Comparing methods with experiment: volume

### CeCoIn5 (P4/mmm)
| source | value | notes |
|---|---|---|
| measured | 22.80 Å³/atom | diffraction |
| PBE0 | 23.78 Å³/atom | calculated |
| DFT (PBEsol) | 22.02 Å³/atom | calculated |
| r2SCAN meta-GGA | 22.99 Å³/atom | calculated |
| DFT (PBE) | 23.29 Å³/atom | calculated |
| optB88-vdW | 23.21 Å³/atom | calculated |

### C12H20 (P-1)
| source | value | notes |
|---|---|---|
| measured | 7.64 Å³/atom | 150 K, diffraction |
| measured | 7.89 Å³/atom | 2 K, diffraction |
| r2SCAN+rVV10 | 7.16 Å³/atom | calculated |

### C10H8Br2CdN2 (Pban)
| source | value | notes |
|---|---|---|
| measured | 12.55 Å³/atom | 293 K, diffraction |
| measured | 12.46 Å³/atom | 120 K, diffraction |
| r2SCAN+rVV10 | 12.32 Å³/atom | calculated |

### C6H10N22O4 (P-1)
| source | value | notes |
|---|---|---|
| measured | 10.11 Å³/atom | 173 K, diffraction |
| r2SCAN+D3(BJ) | 9.895 Å³/atom | calculated |
| PET-OMAD-S+D3(BJ) (machine-learned potential) | 9.896 Å³/atom | calculated |
| HSE06+D3(BJ) | 10.18 Å³/atom | calculated |
| rVV10 | 9.986 Å³/atom | calculated |
| DFT-LDA | 9.429 Å³/atom | calculated |

### alpha-Th2Fe7 (P63/mmc)
| source | value | notes |
|---|---|---|
| measured | 16.08 Å³/atom | diffraction |
| r2SCAN meta-GGA | 15.98 Å³/atom | calculated |

### CaSc2S4 (Pnma)
| source | value | notes |
|---|---|---|
| measured | 20.63 Å³/atom | diffraction |
| r2SCAN meta-GGA | 20.77 Å³/atom | calculated |
| r2SCAN+rVV10 | 20.54 Å³/atom | calculated |
| r2SCANh | 20.73 Å³/atom | calculated |

### NdCuSb2 (P4/nmm)
| source | value | notes |
|---|---|---|
| measured | 23.15 Å³/atom | diffraction |
| r2SCAN+rVV10 | 23.8 Å³/atom | calculated |
| r2SCAN meta-GGA | 24.1 Å³/atom | calculated |

### monoclinic Li2ZrF6 (P21/c)
| source | value | notes |
|---|---|---|
| measured | 10.71 Å³/atom | 293 K, diffraction |
| r2SCAN meta-GGA | 10.57 Å³/atom | calculated |

### Cs3Mg2Cl7 (I4/mmm)
| source | value | notes |
|---|---|---|
| measured | 27.95 Å³/atom | diffraction |
| r2SCAN meta-GGA | 29.3 Å³/atom | calculated |
| r2SCAN+rVV10 | 28.52 Å³/atom | calculated |
| HSE06 hybrid DFT | 29.67 Å³/atom | calculated |
| DFT (PBE) | 30.27 Å³/atom | calculated |

### NaMgAs (P4/nmm)
| source | value | notes |
|---|---|---|
| measured | 23.18 Å³/atom | diffraction |
| r2SCAN meta-GGA | 22.88 Å³/atom | calculated |
| SevenNet-0 (machine-learned potential) | 23.42 Å³/atom | calculated |
| DFT (PBEsol) | 22.75 Å³/atom | calculated |
| DFT (PBE) | 23.39 Å³/atom | calculated |
| HSE06 hybrid DFT | 22.86 Å³/atom | calculated |

### C5H7BrO2 (P212121)
| source | value | notes |
|---|---|---|
| measured | 10.23 Å³/atom | 100 K, diffraction |
| r2SCAN+rVV10 | 9.7 Å³/atom | calculated |

### Li2Mn(SO4)2 (P21/c)
| source | value | notes |
|---|---|---|
| measured | 12.13 Å³/atom | 298 K, diffraction |
| r2SCAN+U | 12.11 Å³/atom | calculated |
| PBE+U | 12.63 Å³/atom | calculated |
| HSE06 hybrid DFT | 12.3 Å³/atom | calculated |

### C5H5N5O5 (C2/c)
| source | value | notes |
|---|---|---|
| measured | 9.46 Å³/atom | 293 K, diffraction |
| r2SCAN+rVV10 | 8.91 Å³/atom | calculated |

### TmRuGa3 (Pm-3m)
| source | value | notes |
|---|---|---|
| measured | 17.09 Å³/atom | diffraction |
| r2SCAN meta-GGA | 16.92 Å³/atom | calculated |

### Sr6Co5O15 (R32)
| source | value | notes |
|---|---|---|
| measured | 12.74 Å³/atom | diffraction |
| r2SCAN meta-GGA | 12.33 Å³/atom | calculated |

### Li2C5O5·2H2O (C2/c)
| source | value | notes |
|---|---|---|
| measured | 10.04 Å³/atom | 293 K, diffraction |
| r2SCAN+rVV10 | 9.59 Å³/atom | calculated |